Simulation summary

Experiment gives CuAl2 (I4/mcm) a shear modulus of 41.4 GPa (4.2 K, ultrasonic pulse-echo). Experiment gives CuAl2 (body-centred tetragonal, I4/mcm) a Young's modulus of 105 GPa. With r2SCAN meta-GGA, we obtain for fluorite-type copper dialuminide a modulus of rigidity (G) of 62 GPa and a Young modulus of 156 GPa. Calculations on the W-Re-Ni-Os compound WRe₂Ni₂Os (Pmma) with r2SCAN meta-GGA yield a modulus of rigidity (G) of 144 GPa and a Young modulus of 379 GPa.